Computed values

Q: What does HSE06@PBE give for alpha-Zr2N2S (+3% biaxial strain in the (0001) plane, other dimensions held)?
A: The theoretical electronic band gap is 1.67 eV.
Experimentally, Zr2N2S (P63/mmc) has an optical gap of 2.9 eV (film, nanostructure, 99 nm, ellipsometry).